First-principles data

intermetallic LiMnPt (P4/mmm)
functional: r²SCAN
largest atomic moment: 4.08 μB
magnetisation: 0.00 T
size of the spin polarisation at Fermi level: 0.00 %
lead of parallel spins over the best other order: -159 meV per magnetic atom

Be2InSi2N5 (P21)
functional: r²SCAN
volume: 9.5 Å³ per atom

CrCoNiCuH4 (112) (I-4m2)
functional: r²SCAN
surface energy: 0.78 J/m²

Sr2TiSiO6 (P-1)
functional: r²SCAN
volume: 14.7 Å³ per atom

yttrium manganese boride (YMn3B2) (P6/mmm)
functional: r²SCAN
bulk modulus: 125 GPa

Ga2GeSi2Te3 (P-3m1)
functional: optB86b-vdW
volume: 27.2 Å³ per atom

BiSbSe4 (P-1)
functional: r²SCAN+rVV10
net moment: 0.00 μB per atom

Rb3AsTeSeS2 (Pnma)
functional: HSE06
energy of formation: -0.88 eV per atom

KZn2Po2 (P-1)
functional: r²SCAN
theoretical least direct gap: 1.20 eV

CuFeO2 (Pmc21)
functional: HSE06
net moment: 0.00 μB per atom
lab value: CuFeO2 (delafossite, rhombohedral, R-3m): saturation moment per atom = 1.25 μB (powder, in a saturating field, 8 K, pulsed-field magnetization)

Al2TeS4 (C2/m)
functional: the learned potential PET-MAD, at its own relaxed structure and not DFT's
volume in a learned potential, at its own relaxed structure: 26.87 Å³ per atom
formation energy in a learned potential, at its own relaxed structures: -0.801 eV per atom
energy above rivals in a learned potential, at its own relaxed structures: 88 meV per atom

Co2Mn2VO6(PO4) (C2)
functional: r²SCAN+U
bulk modulus: 127 GPa

yttrium aluminum selenide (YAl3Se6) (P2/m)
functional: r²SCAN+rVV10
energy of formation: -1.24 eV per atom

lithium titanium telluride (LiTi2Te4) (R-3m), (0001)-oriented surface
functional: r²SCAN+rVV10
surface energy: 0.43 J/m²

RbAcTe2 (Fm-3m)
functional: r²SCAN+rVV10
bulk modulus: 42 GPa

tantalum manganese boride (Ta2MnB2) (P4/mbm)
functional: r²SCAN
largest atomic moment: 1.36 μB
magnetisation: 0.00 T
size of the spin polarisation at Fermi level: 0.00 %
lead of parallel spins over the best other order: -27 meV per magnetic atom